When Sb substituting for Bi in tetradymite-type Bi2Te2Se (R-3m) (1 in 14) is calculated with rev-vdW-DF2 (remark: doubtful: it includes the strain energy of another functional's geometry), the substitution energy is 0.29 eV.

We ran DFT-HSE06 on BeCdSe2 (Pmn21) and found that its computed widest gap near the Fermi level is 2.387 eV and its computed gap between filled and empty levels is 2.387 eV.

We ran DFT-PBEsol on a (100)-oriented surface of Ca2LaIr (Pnma, orthorhombic) (11.3 Å thick layer) and found that its work function is 2.94 eV.

When ScAg8 (I4/mmm) is calculated with LDA (VWN), the computed band gap is 0.00 eV.

When ZrMnZn3Cu (R3m, rhombohedral) is calculated with HSEsol, the computed band gap is 0.00 eV.

When a sheet of epsilon-InSe (P-6m2) (2 layers) is calculated with rev-vdW-DF2, the electron affinity is 4.93 eV. As measured, InSe (layered, R3m) has an electron affinity of 4.45 eV (few layers).

We ran DFT-r2SCAN on Ti2Ga5 (P4/mbm, tetragonal) and found that its lattice constant a is 9.106 Å and its lattice constant c is 2.771 Å.

When Sn_{Sb} in half-Heusler MgPdSb (F-43m, cubic) (7.69% Sn doping) is calculated with DFT-r2SCAN, the lattice constant a is 6.295 Å, the mean distance from the doped site to its 4 nearest neighbours is 2.724 Å and the change in volume per atom is 0.018 %.

When C_{N} (next to 1 B) in La2YNi2B2N3 (I4/mmm, tetragonal) (sublattice concentration 1/15) is calculated with DFT-PBEsol, the density of states within about 0.4 eV of the Fermi level is 0.368 states/eV per atom.

We ran DFT-r2SCAN on neutral N_{i} in Sr3MnN3 (Cmcm, orthorhombic) (28-atom simulation cell) and found that its net spin moment of the cell is 1 μB and its largest spin moment on one atom is 1.664 μB.

When Y2HfGa2 (P4/mbm) is calculated with DFT-PBEsol, the volume is 22.5 Å³ per atom.

We ran DFT (LDA) on Sc3Zr2N4 (R-3m, rhombohedral) and found that its density of states within about 0.2 eV of the Fermi level is 0.335 states/eV per atom.

When a neutral Ga vacancy (site 1 of 4) in MgIn2Ga9 (P4/mmm) (24-atom cell) is calculated with DFT-r2SCAN (remark: doubtful: it relaxed to a cell whose proportions differ from the given one's by over 8%), the density of states within about 0.4 eV of the Fermi level is 0.385 states/eV per atom.

When a 2D sheet of Ag2MoBr6 is calculated with DFT-r2SCAN, the lattice constant a is 6.928 Å and the height between the outermost atoms is 2.990 Å.

We ran HSE12s on ScZrFeGe2 (C2/m, monoclinic) and found that its computed band gap is 0.00 eV.

When Br_{S} in uranium oxysulfide (P4/nmm, tetragonal) (sublattice concentration 1/8) is calculated with optPBE-vdW (remark: doubtful: it includes the strain energy of another functional's geometry), the substitution energy is 0.48 eV.